compound, symmetry, case, method, remark, result, expt.
L12 MnPt3, Pm-3m, at 3 GPa, DFT (PBE), -, lattice constant a 3.910 Å; density 17.78 g/cm³; mean distance to the nearest neighbour 2.765 Å; shortest distance from Mn to its first shell of neighbours 2.765 Å; longest distance from Mn to its first shell of neighbours 2.765 Å; change in volume -1.345 %, MnPt3 (Pm-3m) at ambient pressure: a = 3.9 Å (diffraction)
HfVO4, I41md, -, DFT (PBEsol), -, density of states within about 0.4 eV of the Fermi level 0.363 states/eV per atom; spin polarisation near the Fermi level 98.44 %; largest spin moment on one atom 1.168 μB, -
Al2Ga2N3Sb, Pm, "-2.25% biaxial strain in the (001) plane, other dimensions held", DFT (r2SCAN), -, calculated band gap 0.0 eV, -
InO4ScZn, R3m, -, DFT (PBEsol), without LO-TO splitting, highest zone-center phonon frequency 634 cm⁻¹, -
macedonite (lead titanium oxide), -, -, revPBE, -, calculated band gap 1.8 eV, -
C3GeSi2, P3m1, on the lattice of PbSi2C3, DFT (PBE), -, elastic constant C33 258.3 GPa; elastic constant C44 118.4 GPa, -
Hf3S4Se4Zr, P3m1, -, DFT (r2SCAN), -, hole mass (harmonic mean over directions) 0.319 m_e, -
Bi2Ni3Sn2, Cm, -, r2SCAN+rVV10, -, density of states within about 0.2 eV of the Fermi level 0.405 states/eV per atom, -
AlGa5N5P, Cm, -, r2SCAN+rVV10, -, volume 12 Å³ per atom, -
titania, P3_221, -, PET-OMat-S (machine-learned potential), -, lowest optical phonon at the zone centre (negative if imaginary) 33.03 cm⁻¹, -
MnFe2Ni3, Pmma, -0.75% uniaxial strain along [001], DFT (PBE), -, volume 12 Å³ per atom, -
Al3B2N6Sc, P1, -, PET-MAD-S 1.6+D3(BJ) (machine-learned potential), -, shear modulus (Hill average) 133.4 GPa; Young's modulus (Hill average) 337.2 GPa; Poisson's ratio (Hill average) 0.263; longitudinal speed of sound in a polycrystal 10.84 km/s; transverse speed of sound in a polycrystal 6.143 km/s; elastic Debye temperature 975.5 K, -
CNNbTa, P3m1, -1.2% uniaxial strain along [0001], DFT (r2SCAN), -, volume 11 Å³ per atom, -
CdZnF4, Cmmm, -2% uniaxial strain along [100], PET-OMAD-S+D3(BJ) (machine-learned potential), -, volume 13 Å³ per atom, -
strontium titanium oxide, Amm2, -, RPBE, -, volume 13 Å³ per atom, SrTiO3 (Pm-3m): volume = 11.85 Å³/atom (diffraction)
rutile magnesium difluoride, -, -0.5% biaxial strain in the (001) plane, DFT (PBEsol), -, lattice constant a 4.602 Å; lattice constant c 3.065 Å; density 3.187 g/cm³; mean distance to the nearest neighbour 1.974 Å; shortest distance from F to its first shell of neighbours 1.974 Å; longest distance from F to its first shell of neighbours 1.997 Å, "unstrained MgF2 (sellaite, P42/mnm): density = 3.148 g/cm³; unstrained MgF2 (tetragonal, P42/mnm): a = 4.621 Å"
CMoV, P3m1, -1% biaxial strain in the (11-20) plane, DFT (r2SCAN), -, calculated band gap 0.0 eV, "unstrained CMoV (hexagonal): band gap = 0 eV (a metal, no gap)"
BiSScTe2, -, "atomically thin sheet, +2% biaxial strain in its plane", hybrid DFT (HSE06), -, calculated band gap 1.4 eV, -
MoSSe, P-6m2, -2.4% biaxial strain in the (0001) plane, PBE+D3(BJ), -, volume 18 Å³ per atom, -
Al2InO6Sc, Cm, -, DFT (r2SCAN), -, volume 11 Å³ per atom, -
Fe6Ge6Ti, P6/mmm, -, TPSS, -, calculated band gap 0.0 eV, -
gallium(III) nitride, P-6m2, -, r2SCAN+rVV10, without LO-TO splitting, highest zone-center phonon frequency 740 cm⁻¹, GaN (F-43m): highest zone-centre phonon = 552 cm⁻¹
GeO8Si3, Cmmm, -, PBE+D3(BJ), -, mean electron effective mass 0.42 electron masses, -
Ba2HfO6Pb, P4/mmm, -, DFT (r2SCAN), -, mean electron effective mass 0.21 electron masses, -
HfO8SiTi2, Pmm2, -, DFT (PBE), -, calculated smallest direct gap 2.061 eV, -
BFe2Sb, P2_1, +0.75% biaxial strain in the (001) plane, DFT (PBE), -, net magnetic moment 0.9 μB per atom, -
ZrSnS3Se, P3m1, at 4.5 GPa, LDA (VWN), -, calculated smallest direct gap 1.134 eV, -
Ca2Mn2O7Sr2, P2_1/c, -, PBE+U, -, net magnetic moment 0.6 μB per atom, -
Ba3GeO5, I4/mcm, -, DFT-LDA, doubtful, volume 16 Å³ per atom, -
MnNbO4, Cmmm, at 4 GPa, DFT (PBEsol), -, lattice constant a 6.431 Å; lattice constant b 6.512 Å; lattice constant c 3.001 Å; density 5.598 g/cm³; mean distance to the nearest neighbour 1.948 Å; mean distance from the Mn site to its 6 nearest neighbours 1.949 Å, "MnNbO4 (rutile, P42/mnm) at ambient pressure: density = 5.02 g/cm³ (293 K, pycnometry)"
BiIn4P2Sb, Cm, -, DFT (r2SCAN), -, density of states within about 0.2 eV of the Fermi level 0.051 states/eV per atom, -
AlGa6InN8, P-42m, "+1% biaxial strain in the (001) plane, other dimensions held", GFN1-xTB (tight binding), -, "energy relative to the unstrained cell 1.739 meV/atom; mean in-plane stress, positive in tension 2.059 GPa", -